{"formula": "Ag4GeCS6", "sg": "Cm", "case": "(010) surface, 5.9 Å film", "xc": "r2SCAN", "remark": "doubtful: it includes the strain energy of another functional's geometry", "surface energy [J/m2]": 0.16}
{"formula": "rhombohedral LaAlO3", "sg": "R-3c", "observed": "formation enthalpy = -3588 kJ/mol for La2Al2O6, or -3.7185 eV/atom (298 K)", "xc": "BLYP", "remark": "doubtful: it includes the strain energy of another functional's geometry", "energy of formation [eV/atom]": -3.36}
{"formula": "ScGaO3", "sg": "R3c", "case": "Hg substituting for Ga, 1 in 8", "xc": "PBE", "net spin moment of the cell [μB]": 1, "largest spin moment on one atom [μB]": 0.111}
{"formula": "zinc telluride", "case": "(110)-oriented surface, 4.3 Å film", "observed": "ionisation energy = 5.75 eV ((110) face)", "xc": "PBEsol", "ionization energy [eV]": 5.36}
{"formula": "PdPtSi2", "sg": "P21/m", "case": "(010)-oriented surface, 7.2 Å film", "xc": "PET-OMat-S (machine-learned potential)", "surface energy [J/m2]": 1.31}
{"formula": "Sn2Pb3Se4Te", "sg": "I4mm", "case": "neutral Te-on-Pb antisite (next to 2 Se and 4 Te), 30-atom cell", "xc": "rev-vdW-DF2", "remark": "doubtful: the moment doesn't fit the electron count, so bands are partly filled on this k-mesh", "calculated gap between filled and empty levels [eV]": 0.000}
{"formula": "platinum dibismuthide", "sg": "I4/mmm", "case": "(100)-oriented surface, 10.2 Å film", "xc": "PBEsol", "work function [eV]": 4.39}
{"formula": "R8 silicon", "sg": "R-3", "case": "(10-11)-oriented surface, 15.1 Å film, hydrogen-capped", "xc": "PBE", "ionization energy [eV]": 4.21}
{"formula": "antifluorite lithium telluride", "sg": "Fm-3m", "case": "(111)-oriented surface, 14.9 Å film", "xc": "SCAN", "electron affinity [eV]": 1.54}
{"formula": "AlBMo MAB phase", "sg": "Cmcm", "case": "neutral Mo_Al center, 30-atom cell", "xc": "r2SCAN", "remark": "doubtful: the result may have an error that comes from the set-up or the analysis", "mean outward shift of the defect site's first shell of neighbours [Å]": 0.033}
{"formula": "Ga3AlPAs3", "sg": "Cm", "case": "(010) surface, 9.9 Å film", "xc": "HSE06@PBE", "electron affinity [eV]": 4.06}
{"formula": "C3Hf2NZr2", "sg": "R-3m", "case": "(11-20)-oriented surface, 6.5 Å film", "xc": "LDA", "density of states within about 0.2 eV of the Fermi level [states/eV per atom]": 0.355}
{"formula": "CrMoO6", "sg": "Pmc21", "xc": "PBE+U", "volume [Å³/atom]": 16.6}
{"formula": "rock-salt lead selenide", "observed": "bulk modulus = 54.1 GPa (298 K)", "xc": "PET-MAD-S 1.6 (machine-learned potential)", "bulk modulus [GPa]": 47}
{"formula": "ordered W0.5Mo0.5Te2", "sg": "Pmma", "case": "ultrathin sheet, 1 layer", "xc": "LDA", "ionization energy [eV]": 5.05}
{"formula": "Co3Si2", "sg": "P-6m2", "case": "(11-20)-oriented surface, 7.5 Å film", "xc": "r2SCAN+rVV10", "remark": "doubtful", "work function [eV]": 5.08}
{"formula": "manganese metastannate", "sg": "R3c", "case": "Ge_Sn center, 1 in 8", "xc": "r2SCAN", "remark": "doubtful: it includes the strain energy of another functional's geometry", "substitution energy [eV]": 0.59}
{"formula": "Co2Ge2Y", "sg": "I4/mmm", "case": "Pd_Co center, 1 in 10", "xc": "PET-OMat-S (machine-learned potential)", "substitution energy [eV]": -0.21}
{"formula": "AlCCrMo", "sg": "P63mc", "xc": "PBEsol", "density of states within about 0.4 eV of the Fermi level [states/eV per atom]": 0.749}
{"formula": "aluminum antimonide", "observed": "shear modulus = 33 GPa (polycrystal, 298 K), Young's modulus = 83 GPa (polycrystal, 298 K), C11 = 87.7 GPa (cubic), C12 = 44.3 GPa (cubic ZnS structure), C44 = 41.6 GPa (300 K), Poisson's ratio = 0.26 (polycrystal, 298 K)", "xc": "r2SCAN+D3(BJ)", "shear modulus (Hill average) [GPa]": 32.59, "Young's modulus (Hill average) [GPa]": 82.33, "elastic constant C11 [GPa]": 87.97, "elastic constant C12 [GPa]": 42.90, "elastic constant C44 [GPa]": 41.73, "Poisson's ratio (Hill average)": 0.263}
{"formula": "rock-salt BaSe", "sg": "Fm-3m", "xc": "PBE", "longitudinal speed of sound in a polycrystal [km/s]": 3.632, "transverse speed of sound in a polycrystal [km/s]": 2.087, "elastic Debye temperature [K]": 207.2}
{"formula": "bcc iron", "observed": "a = 2.866 Å (bcc, powder XRD)", "xc": "PBEsol", "lattice constant a [Å]": 2.789}
{"formula": "CMoV", "sg": "I-4m2", "case": "(100)-oriented surface, 4.2 Å film", "xc": "r2SCAN", "work function [eV]": 4.14}
{"formula": "Ti2WMoAl12", "sg": "I4/mmm", "case": "neutral Ti vacancy, 32-atom cell, from the pure elements", "xc": "PET-OMAD-S (machine-learned potential)", "defect formation energy [eV]": 2.60}
{"formula": "W2PN3", "sg": "Cm", "xc": "PET-OMat-S (machine-learned potential)", "shear modulus (Hill average) [GPa]": 152.4, "Young's modulus (Hill average) [GPa]": 387.6, "highest zone-centre vibration of the computed cell [cm⁻¹]": 1035, "energy of mixing from WN2 and WP2 in the P-6m2 structure [meV/atom]": 104.4, "Poisson's ratio (Hill average)": 0.272, "longitudinal speed of sound in a polycrystal [km/s]": 6.684}
{"formula": "BaBr6Cs4", "sg": "R-3c", "xc": "PBE", "mean electronic relative permittivity": 2.644, "long-wavelength refractive index (mean over directions)": 1.626, "birefringence (extraordinary less ordinary index)": 0.013}
{"formula": "V2NbB2C", "sg": "P-3m1", "xc": "PBE", "volume [Å³/atom]": 10.3}
{"formula": "Al2GaInN6Sc2", "sg": "Cm", "xc": "PBE", "mean electron mass [m_e]": 0.32}
{"formula": "A-type lutetium oxide", "case": "(0001)-oriented surface, 17.2 Å film", "observed": "bulk Lu2O3 (Ia-3): band gap = 5.5 eV", "xc": "HSE06@PBE", "calculated smallest direct gap [eV]": 5.652}
{"formula": "Ta2NbWC4", "sg": "P3m1", "case": "neutral Nb-on-Ta antisite (site 1 of 2), 32-atom cell, from the pure elements", "xc": "PBEsol", "defect formation energy [eV]": 0.04}
{"formula": "brucite (H2MgO2)", "case": "ultrathin sheet, 1 layer", "xc": "LDA", "cleavage energy [J/m2]": 0.70}
{"formula": "Cs2FH", "sg": "R-3m", "case": "(11-20)-oriented surface, 6.5 Å film", "xc": "PBEsol", "calculated smallest direct gap [eV]": 2.407}